DFT results

[DFT-LDA] Ti6SnSb2 (10-10) surface (P-62m), 6.2 Å slab (remark: doubtful: it includes the strain energy of another functional's geometry): surface energy γ = 1.8 J/m^2
[DFT (r2SCAN)] ordered In0.8Ga0.2N (R3m), Vac_N[0] (site 3 of 5), 30-atom host supercell (remark: doubtful: the moment doesn't fit the electron count, so bands are partly filled on this k-mesh): calculated largest eigenvalue gap in the neighborhood of the Fermi level = 0.567 eV, calculated energy gap between occupied and unoccupied states = 0.000 eV; vs expt.: In0.8Ga0.2N (alloy, P63mc): band gap 0.98 eV (film, 10 K, photoluminescence)
[DFT (r2SCAN)] AuCu5Zn2 (Pbam), Ni_Au, 1-in-4 replacement: substitution energy = 0.1 eV
[DFT (PBEsol)] ordered YAgSe0.75S0.25Te (Cm): orientationally averaged effective hole mass (harmonic average) = 0.703 m_0, energy of mixing ΔE_mix (reference states: YAgSeTe and YAgSTe, both in space group R-3m) = 3.530 meV per atom
[HISS] Nb5In (P4/mmm): calculated bandgap energy = 0.0 eV
[PBEsol+SOC] Ba3Ti2SnO9 (P-3m1), neutral Ba vacancy (site 2 of 2), 30-atom cell: net magnetic moment of the simulation cell (spin only) = 1.992 μB, maximum local spin moment = 0.427 μB, maximum on-site orbital magnetic moment (absolute value) = 0.005 μB
[hybrid DFT (HSE06)] ZrGe2O6, (10-11) surface slab, ~12 Å thick, indexed on the ordered crystal's axes, outermost O replaced by Se: calculated smallest direct gap = 3.563 eV
[hybrid DFT (HSE06)] SnHg3Se4 (I-42m), In substituting for Hg (site 2 of 2), 1 in 12: calculated largest eigenvalue gap in the neighborhood of the Fermi level = 0.752 eV, calculated energy gap between occupied and unoccupied states = 0.000 eV
[DFT-LDA] Nb4AlB (P4/mcc): N(E) within ~0.4 eV of E_F = 0.589 states/eV per atom
[SOGGA] CdGaNO (110) surface (Pca21), 8.9 Å slab (remark: doubtful: it includes the strain energy of another functional's geometry): surface energy γ = 1.5 J/m^2
[r2SCAN+D3(BJ)] VMoNbS6 (Cm), two-dimensional structure, N = 2 layers: calculated bandgap energy = 0.0 eV
[r2SCAN+D3(BJ)] Ag2SeO4 (Fddd), (001) surface, 12.5 Å film: E_vac − E_VBM = 6.5 eV
[DFT (PBEsol)] Nb2Te3 (C2/m): V/N = 24 Å^3/atom
[HSEsol] Ti2IrNiCu2Al2 (P-4m2): N(E) within ~0.4 eV of E_F = 0.433 states/eV per atom
[HISS] Mg2Ru2Sn, (100) film, about 10 Å thick (on the ordered crystal's own axes), with Cd for the outermost Mg (remark: doubtful: the cells may be in different spin or electronic states, so their differences needn't come from the stated change): workfunction = 3.9 eV
[HSE12] bismuth selenide iodide (P21/m): calculated smallest direct gap = 2.415 eV, orientationally averaged effective hole mass (harmonic average) = 1.375 m_0; vs expt.: BiSeI (Pnma): smallest direct gap 1.39 eV (film, room-temperature photoluminescence peak)
[DFT (PBEsol)] MoCrAs3P (Cm): V/N = 15 Å^3/atom
[r2SCAN+D3(BJ)-ATM] Mg3Sc4Hf (P4/mmm), Sc_Mg[0] (site 1 of 2), 32-atom host supercell: N(E) within ~0.4 eV of E_F = 1.044 states/eV per atom
[r2SCAN+D3(BJ)] Nb2AgF12 (P-1): density = 4.117 g/cm3, average nearest-neighbour interatomic distance = 1.919 Å, lattice parameter a = 4.983 Å, b = 5.441 Å, c-axis lattice parameter = 8.853 Å, average bond length from Nb to its 6 closest atoms = 1.917 Å
[DFT (r2SCAN)] LaGe5 (Immm), Sn substituting for Ge (10-fold site), 1 in 20: N(E) within ~0.4 eV of E_F = 0.392 states/eV per atom
[PET-OMat-S (machine-learned potential)] Mg5Sc4 (I4/mmm), Sc_Mg[0] (next to 8 Mg and 4 Sc), Sc-rich limit, 27-atom supercell: E_f = 0.5 eV
[DFT (PBEsol)] MnNi3 (100) surface (I4/mmm), 3.5 Å slab (remark: not the ground state): surface energy γ = 2.5 J/m^2
[GAM] Nb2PtSi2 (C2/m), Au_Pt, 1-in-6 replacement: N(E) within ~0.4 eV of E_F = 0.436 states/eV per atom
[hybrid DFT (HSE06)] VMo4Ge3 (101) surface (I4/mcm), 6.5 Å slab: calculated bandgap energy = 0.0 eV
[DFT (PBEsol)] EuCrO4 (I41/amd), (100) surface, 7.3 Å film: average nearest-neighbour interatomic distance = 1.772 Å, distance between the top and bottom atomic planes of the slab = 6.213 Å, minimum interatomic distance = 1.623 Å
[hybrid DFT (HSE06)] EuFe2Si2 (I4/mmm), (101) surface, 7.3 Å film: net magnetization = 2.2 μB per atom
[MACE-MPA-0 (machine-learned potential)] Ni5Pd3Cu4Sn4 (Pmmm): shear modulus (VRH average) = 51.72 GPa, Young's modulus (Voigt–Reuss–Hill average) = 138.0 GPa, maximum zone-centre vibrational frequency of the computational cell = 202.4 cm⁻¹, energy of mixing ΔE_mix (reference states: Pd2CuSn and Ni2CuSn, both in space group Pmmm) = 24.10 meV per atom, ν_VRH = 0.334, speed of sound (longitudinal, polycrystalline) = 4.616 km/s
[rVV10] KPb2C2O6F (P63/mmc), two-dimensional structure, N = 2 layers: CBM effective mass = 0.96 m_0
[hybrid DFT (HSE06)] As14AuTe20 (R3): calculated energy gap between occupied and unoccupied states = 0.000 eV
[DFT (r2SCAN)] monoclinic nickel tungsten oxide, Hf_W, 1-in-4 replacement (remark: not the ground state): net magnetic moment of the simulation cell (spin only) = 6 μB, maximum local spin moment = 1.518 μB
[DFT (r2SCAN)] Ti8C6SbAs (P2/m): formation energy = -0.9 eV atom⁻¹
[DFT (PBEsol)] trizinc diantimonide (100) surface (P-1), 8.4 Å slab: surface energy γ = 0.4 J/m^2